Mg3ZnSeTe3 (space group R3m) was studied in PET-MAD-S 1.6 (machine-learned potential), where its average volume per atom equals 30.5 Å^3/atom.
Within DFT-PBEsol, YInN2 (space group R-3m) is found to have an average volume per atom of 13.4 Å^3/atom.
Within DFT-PBEsol, BeGeCTe (space group I212121) (uniaxial strain ∥ [100]: -1.6%) is found to have an average volume per atom of 16.5 Å^3/atom.
Within DFT-PBE, ZrHfCN (space group R3m) is found to have an average volume per atom of 12.4 Å^3/atom.
When unstrained WSe2 (P63/mmc) is measured, the volume is 20.15 Å³/atom (diffraction). 2H-WSe2 (space group P63/mmc) (-1.2% biaxial strain in the (0001) plane) was studied in PET-OMat-S+D3(BJ) (machine-learned potential), where its average volume per atom equals 19.7 Å^3/atom.
Within r2SCAN+rVV10, MnFe3Pt2Co2 (space group Pmmm) is found to have an average volume per atom of 12.9 Å^3/atom.
Within DFT-PBEsol, Li4NiF7 (space group F-43m) is found to have an average volume per atom of 11.8 Å^3/atom.
WMoO6 (space group Imma) (+1% biaxial strain in the (100) plane) was studied in DFT-PBEsol, where its average volume per atom equals 14.2 Å^3/atom.
Within PET-OMat-S (machine-learned potential), HfMoSi2C4 (space group P3m1) is found to have an average volume per atom of 12.5 Å^3/atom.
When Pd (Fm-3m) is measured, the volume is 14.75 Å³/atom (diffraction). Within optB88-vdW, Pd (space group Fm-3m) is found to have an average volume per atom of 15.3 Å^3/atom.
In experiments on LiBr (Fm-3m) at ambient pressure, the volume is 20.81 Å³/atom (diffraction). rock salt LiBr (space group Fm-3m) (3 GPa) was studied in DFT-r2SCAN, where its average volume per atom equals 18.7 Å^3/atom.
Within DFT-PBE, InGaN2 (space group Cm) (-0.8% uniaxial strain along [100]) is found to have an average volume per atom of 13.8 Å^3/atom.
Within rigid-ion Morse (force field), ordered Ge0.25Si0.75O2 (space group Cmmm) (-1.5% (001) biaxial strain) is found to have an average volume per atom of 8.5 Å^3/atom.
Within MACE-MPA-0 (machine-learned potential), CuNi2TeO6 (space group R3) is found to have an average volume per atom of 10.8 Å^3/atom.
Pb2TiSnO6 (space group I4mm) (+0.5% (001) biaxial strain) was studied in MACE-MPA-0 (machine-learned potential), where its average volume per atom equals 15.0 Å^3/atom.
Within DFT-PBEsol, ordered Hf0.5Ti0.5B (space group Pmn21) is found to have an average volume per atom of 11.6 Å^3/atom.
Within DFT-PBEsol, ordered In0.2Ga0.8As (space group R3m) (2 GPa) is found to have an average volume per atom of 23.1 Å^3/atom.
Mo6SnAs (space group Pm-3) was studied in DFT-PBE, where its average volume per atom equals 16.0 Å^3/atom.
Within DFT-PBE, La2YScO6 (space group P3m1) is found to have an average volume per atom of 14.6 Å^3/atom.
TaSiC2 (space group P63mc) (3 GPa) was studied in DFT-r2SCAN, where its average volume per atom equals 12.1 Å^3/atom.
Within PET-OMat-S (machine-learned potential), marcasite-type FeP2 is found to have an average volume per atom of 12.7 Å^3/atom.
Hf2S2SeTe (space group P3m1) was studied in PBE+D3(BJ), where its average volume per atom equals 23.8 Å^3/atom.
Experimentally, SnO (P4/nmm) has a volume of 17.48 Å³/atom (diffraction). Within DFT (LDA), SnO (space group Pmn21) (remark: doubtful: it relaxed to a cell whose proportions differ from the given one's by over 8%) is found to have an average volume per atom of 16.9 Å^3/atom.
In the lab, BiFeO3 (R3c) shows a volume of 12.36 Å³/atom (296 K, diffraction). Within DFT-PBEsol, BiFeO3 (space group Pm-3m) is found to have an average volume per atom of 10.9 Å^3/atom.